Calculated properties

Formula & Symmetry & System & Method & Remark & Result & experiment \\
\hline
Ti$_{5}$MnPt$_{6}$ & Immm & (001) facet, 11.8 Å film & r2SCAN & doubtful & E$_{surf}$ 2.24 J/m2 & - \\
K$_{2}$MgGeS$_{4}$ & C2 & (100) facet, 7.1 Å film & HISS+SOC & - & calculated direct gap E$_{g}$,dir 4.441 eV & - \\
CoZnO$_{2}$ & Pc & neutral zinc-on-cobalt antisite defect ($\mathrm{Zn_{Co}}$), 32-atom cell & HSE06 & - & DOS within ~0.4 eV of E$_{F}$ 0.000 states/eV per atom; total spin moment m$_{s}$ of the cell 3 Bohr magnetons; largest single-site spin moment (m$_{max}$) 2.461 Bohr magnetons & - \\
Mg5HfAg4 & P4/mmm & neutral Hf vacancy, 40-atom cell & AM05 & - & DOS within ~0.4 eV of E$_{F}$ 0.444 states/eV per atom & - \\
Cu2CdGeSeTe3 & Cm & - & r2SCAN & - & atomic volume 27.2 Å³/atom & - \\
ScIn2AlN4 & R3m & Ge substituting for Al, 1 in 4 & r2SCAN & - & lattice constant a 3.182 Å; c 31.16 Å; average of the 6 shortest interatomic distances from the doping site 2.184 Å; volume change per atom 1.474 % & - \\
PdAu$_{2}$Zn$_{6}$ & C2/m & (100) facet, 12.5 Å film & LDA & - & calculated band gap E$_{g}$ 0.00 eV & - \\
MnGa$_{4}$ & Im$\bar{3}$m & substitutional platinum on the manganese site ($\mathrm{Pt_{Mn}}$), 1 in 8 & r2SCAN & doubtful & energy of substitution 0.48 eV & - \\
delafossite ScCuO$_{2}$ & R$\bar{3}$m & substitutional lanthanum on the scandium site ($\mathrm{La_{Sc}}$), 1 in 13 & LDA & doubtful: it includes the strain energy of another functional's geometry & energy of substitution 1.39 eV & - \\
ScBi$_{4}$SbTe$_{9}$ & Cm & substitutional germanium on the bismuth site ($\mathrm{Ge_{Bi}}$) (site 3 of 4), 1 in 12 & r2SCAN+rVV10+SOC & doubtful: it includes the strain energy of another functional's geometry & energy of substitution 0.62 eV & - \\
NaCuF3 & Pnma & (001) surface, 10.7 Å film & HSE06 & - & E$_{vac}$ − E$_{VBM}$ 8.05 eV & - \\
RuPt2Al4 & R-3m & - & r2SCAN & - & lattice constant a 4.213 Å; c 20.59 Å & - \\
SnSSe & P63mc & Ga substituting for Sn, 1 in 8 & DD-RSH-CAM & doubtful & calculated largest eigenvalue gap in the neighborhood of the Fermi level 0.754 eV; total spin moment m$_{s}$ of the cell 1 Bohr magnetons; largest single-site spin moment (m$_{max}$) 0.228 Bohr magnetons & SnSSe (alloy, P-3m1): band gap = 1.59 eV (nanostructure, diffuse reflectance) \\
Ca2IrPd3Ga4 & C222 & Cd substituting for Ga (site 1 of 3), 1 in 12 & r2SCAN & - & DOS within ~0.4 eV of E$_{F}$ 0.398 states/eV per atom & - \\
Sr$_{5}$Bi$_{3}$ & P6$_{3}$/mcm & substitutional europium on the strontium site ($\mathrm{Eu_{Sr}}$) (14-fold site), 1 in 20 & HSE06 & - & spin polarization near the Fermi level 7.90 %; largest single-site spin moment (m$_{max}$) 7.038 Bohr magnetons & - \\
Y6Ge2SbSe3 & P-1 & - & PBEsol & - & DOS within ~0.4 eV of E$_{F}$ 0.244 states/eV per atom & - \\